Calculated properties

tetragonal intermetallic Ag$_{2}$Zn [I4/mmm], +2.4% biaxial strain in the (100) plane by r2SCAN meta-GGA → lowest Γ-point phonon frequency excluding acoustic modes (imaginary reported as negative) 74.68 cm-1
Nb4CuSn [I422], on the lattice of Nb4CuGa by DFT (PBEsol) → calculated bandgap energy 0.0 eV
tetragonal La$_{4}$Pb$_{3}$GeO$_{4}$ [I4mm] by GAM → volume per atom 25 Å³ per atom
tetragonal Li$_{5}$AgSb$_{2}$O$_{8}$ [P-4] by DFT (PBEsol) → formation energy -1.5 eV atom⁻¹
cubic intermetallic ZrPtNi$_{4}$ [F-43m], at 7.5 GPa by DFT (PBEsol) (remark: without LO-TO splitting) → highest optical phonon frequency at Γ 411 cm-1
NiAs-type SnCu [P63/mmc], +2% biaxial strain in the (0001) plane by HISS → volume per atom 19 Å³ per atom; vs lab value: unstrained SnCu (P63/mmc): volume 19.33 Å³/atom (diffraction)
tetragonal WSi (tungsten silicide) [P4/nmm], +2% uniaxial strain along [100] by DFT (PBEsol) (remark: without LO-TO splitting) → highest optical phonon frequency at Γ 382 cm-1
RuCuBi2O6 [R3], at 4 GPa by DFT-LDA (remark: not the ground state) → electronic DOS in a window of about ±0.2 eV centered on the Fermi energy 0.696 states/eV per atom, maximum local spin moment 0.000 μ_B
monoclinic Na$_{2}$PbGeSe$_{4}$ [Cm], +2.25% biaxial strain in the (010) plane by HSE06 hybrid DFT (remark: without LO-TO splitting) → highest optical phonon frequency at Γ 279 cm-1
orthorhombic MnO$_{2}$ (manganese oxide) [Pnnm] by OFR2 → electronic DOS in a window of about ±0.2 eV centered on the Fermi energy 0.081 states/eV per atom, maximum local spin moment 2.523 μ_B; vs lab value: MnO2 (rutile, P42/mnm): ordered moment 2.34 μB (for Mn, neutron scattering)
monoclinic Cd$_{3}$S$_{2}$Se [C2/c] by TM → calculated minimum direct energy gap 0.197 eV
cubic intermetallic NbTa$_{2}$Mo [F-43m] by PET-OMAD-S (machine-learned potential) → lowest Γ-point phonon frequency excluding acoustic modes (imaginary reported as negative) 135.1 cm-1
Be2SnSiAs4 [I-4], -1.6% biaxial strain in the (110) plane by HISS → calculated minimum direct energy gap 1.675 eV, strain energy 6.220 meV/atom, average in-plane normal stress (+ tensile, − compressive) -3.142 GPa
pyrophyllite dehydroxylate (Al$_{2}$Si$_{4}$O$_{11}$) by rVV10 → formation energy -3.0 eV atom⁻¹
Zn2SnS4 [I-42m] by r²SCAN+D3(BJ) → harmonic mean of the directional hole effective masses 0.613 mₑ
cubic intermetallic ScAgZnAl [F-43m], +3% biaxial strain in the (001) plane by DFT (PBEsol) → volume per atom 17 Å³ per atom